How well do first-principles methods describe rhombohedral ZnIn2S4?

### Lattice constant a
| source | value | notes |
|---|---|---|
| r2SCAN+D3(BJ) | 3.874 Å | calculated |
| HSE06+D3 | 3.88 Å | calculated |
| PBE+D3(BJ) | 3.883 Å | calculated |
| measured | 3.85 Å | triply primitive hexagonal cell |
| measured | 3.873 Å | polytype IIIa |

### Band gap
| source | value | notes |
|---|---|---|
| optB86b-vdW | 0.21 eV | calculated |
| DFT-PBE | 0.13 eV | calculated |
| optB88-vdW+U | 0.32 eV | calculated |
| an optimally tuned hybrid with spin-orbit coupling | 1.52 eV | calculated |
| rev-vdW-DF2 | 0.18 eV | calculated |
| DFT (r2SCAN) | 0.51 eV | calculated |
| PBE+D3 | 0.31 eV | calculated |
| rVV10 | 0.23 eV | calculated |
| DFT (LDA) | 0.33 eV | calculated |
| revTPSS | 0.39 eV | calculated |
| hybrid DFT (HSE06) | 1.10 eV | calculated |
| r2SCANh | 1.09 eV | calculated |
| r2SCAN+D3(BJ)-ATM | 0.57 eV | calculated |
| DD-RSH-CAM with spin-orbit coupling | 1.47 eV | calculated |
| measured | 2.86 eV | 300 K, direct, allowed, optical |
| measured | 2.99 eV | single crystal, 91 K, optical absorption |

### Volume
| source | value | notes |
|---|---|---|
| DFT-PBE | 24.14 Å³/atom | calculated |
| HSE06+D3 | 22.85 Å³/atom | calculated |
| DFT (r2SCAN) | 23.2 Å³/atom | calculated |
| LDA+U | 21.61 Å³/atom | calculated |
| optB86b-vdW | 23.02 Å³/atom | calculated |
| r2SCAN+D3(BJ) | 22.67 Å³/atom | calculated |
| r2SCAN+rVV10 | 22.71 Å³/atom | calculated |
| r2SCAN+D4 | 22.8 Å³/atom | calculated |
| MACE-MPA-0+D3(BJ) (machine-learned potential) | 22.68 Å³/atom | calculated |
| rev-vdW-DF2 | 23.12 Å³/atom | calculated |
| PBE+D3 | 23.23 Å³/atom | calculated |
| PET-OMAD-S+D3(BJ) (machine-learned potential) | 21.69 Å³/atom | calculated |
| DFT (LDA) | 22 Å³/atom | calculated |
| SevenNet-l3i5+D3(BJ) (machine-learned potential) | 22.89 Å³/atom | calculated |
| measured | 22.65 Å³/atom | diffraction |